Calculated properties

HSE03 run on Ag3InO2 (R-3m), at 7.5 GPa finished: calculated band gap = 0.00 eV
PBEsol run on Al4GeO8 (C2/m) finished: enthalpy of formation = -2.82 eV/atom
PBEsol run on t-zirconium(IV) oxide, uniaxial ε_[110] = +3%, ε⊥ = 0 (remark: doubtful) finished: hole conductivity effective mass (directional harmonic mean) = 1.364 m_0
HSE06 run on Zn2SeTe (R3m) finished: calculated band gap = 1.58 eV [experiment: ZnSe0.5Te0.5 (alloy, F-43m): band gap 2.3 eV]
rVV10 run on α-stannous sulfide finished: mass density = 4.822 g/cm3, average nearest-neighbor distance = 2.681 Å, a = 11.53 Å, lattice constant b = 4.067 Å, lattice parameter c = 4.429 Å, mean distance d_avg of the 3 nearest atoms from the S site = 2.701 Å [experiment: density 5.197 g/cm³ (herzenbergite, calculated from X-ray cell), a = 11.2, b = 3.987, c = 4.334 Å (diffraction, on the paper's own axes)]
PBEsol run on GeSiO4 (C2/m) finished: configurational energy (Pmn21 ordering taken as zero) = -0.693 meV per atom
MACE-MPA-0 (machine-learned potential) run on HfTaC2 (P4/mmm) finished: polycrystalline shear modulus in the Voigt-Reuss-Hill approximation = 230.5 GPa, isotropic Young's modulus in the Voigt–Reuss–Hill (VRH) scheme = 560.5 GPa, elastic modulus C11 = 633.8 GPa, elastic modulus C12 = 214.1 GPa, elastic modulus C13 = 145.6 GPa, elastic modulus C33 = 679.2 GPa [experiment: HfTaC2 (alloy, Fm-3m): Young's modulus 523.8 GPa]
r2SCAN run on Mo3WN2 (C2/m), (010) in-plane biaxial strain of +2% finished: calculated band gap = 0.00 eV
WC run on copper cobalt tin sulphide (Cu2CoSnS4) (Fmm2) finished: net spin moment = 0.00 μB/atom
r2SCAN run on Co2PtNi (Cmmm) finished: net spin moment = 1.23 μB/atom
r2SCAN run on Sn2AuAg (P-3m1) finished: near-Fermi-level density of states (DOS, window half-width ≈ 0.2 eV) = 0.362 states/eV per atom, mean Fermi speed = 10.59 10⁵ m/s
WC run on α-caustic soda finished: me* = 0.49 m_0
rVV10 run on WMo3Te8 (Imm2) finished: enthalpy of formation = -0.13 eV/atom
HSE06@PBE run on gallium monoselenide (GaSe), sheet, +0.5% uniaxial strain along the shortest lattice vector finished: E_vac − E_VBM = 6.23 eV
LDA run on Pt2TeSe3 (P2/m), (001) in-plane biaxial strain of -1% (remark: doubtful) finished: near-Fermi-level density of states (DOS, window half-width ≈ 0.4 eV) = 0.279 states/eV per atom
PBEsol run on Al2Ga4SbPAs4 (C2), (001) in-plane biaxial strain of -1% finished: me* = 0.07 m_0
PBEsol run on LaYSiGeO7 (P1), (010) in-plane biaxial strain of +1.2% finished: calculated smallest direct gap = 4.304 eV
HSE06@PBE run on ferroelectric orthorhombic hafnium(IV) oxide, (001) in-plane biaxial strain of -1.2% finished: calculated band gap = 6.20 eV [experiment: unstrained HfO2 (phase not stated): band gap 5.8 eV (approximate value)]
PBE run on Cs2LiBiI6 (P4/mmm) finished: enthalpy of formation = -1.30 eV/atom
PBE run on SnHfCs4I12 (R-3m) (remark: doubtful) finished: hole conductivity effective mass (directional harmonic mean) = 1.021 m_0
GW (G0W0 from PBE) run on NaLiH2 (P4/mmm), -1% biaxial strain in the (001) plane finished: calculated smallest direct gap = 6.051 eV
LDA run on CsCl-type sodium iodide finished: atomic volume = 30.0 A^3/atom [experiment: NaI (Fm-3m): volume 33.90 Å³/atom (diffraction)]
PBE+D3(BJ) run on indium monoarsenide (InAs), (001) in-plane biaxial strain of -3% finished: atomic volume = 27.8 A^3/atom [experiment: unstrained InAs (F-43m): volume 27.79 Å³/atom (diffraction)]
PBE run on Al4ZnCdO8 (F-43m), uniaxial strain ∥ [110]: +3% (remark: doubtful) finished: hole conductivity effective mass (directional harmonic mean) = 0.888 m_0
r²SCAN+D3(BJ) run on Bi2Se (P-3m1), (0001) in-plane biaxial strain of +1% finished: a = 4.242 Å, lattice parameter c = 24.00 Å, mass density = 8.826 g/cm3, average nearest-neighbor distance = 3.006 Å, minimum distance from Bi to its nearest neighbors = 2.943 Å, maximum first-shell Bi–neighbour separation r_max = 3.432 Å
PBE run on hcp Co (P63/mmc) finished: net spin moment = 1.58 μB/atom [experiment: saturation moment per atom 1.715 μB (extrapolated to 0 K)]
PBEsol+U run on TiSnPb2O6 (R3m) finished: hole conductivity effective mass (directional harmonic mean) = 0.708 m_0
PBE+U run on TlMn2O4 (Pnma) finished: enthalpy of formation = -1.69 eV/atom
HSEsol run on stannic sulfide (SnS2), sheet, ε_biax = +4% in plane finished: E_vac − E_VBM = 7.64 eV
PBE run on In3AlPAs3 (Pm), at 1.5 GPa finished: maximum first-shell P–neighbour separation r_max = 2.579 Å, relative volume change = -2.472 %
PET-OMat-S (machine-learned potential) run on MnMgTe2 (P-4m2) finished: polycrystalline shear modulus in the Voigt-Reuss-Hill approximation = 11.27 GPa, isotropic Young's modulus in the Voigt–Reuss–Hill (VRH) scheme = 30.69 GPa, Poisson's ratio (Voigt–Reuss–Hill average) = 0.361, polycrystalline P-wave velocity = 3.524 km s⁻¹, polycrystalline shear wave velocity = 1.642 km s⁻¹, elastic Debye temperature θD = 171.3 K
r2SCAN run on Ni2CN (P4/mmm), on the lattice of V2CN (remark: doubtful; without LO-TO splitting) finished: highest optical phonon frequency at Γ = 210 cm-1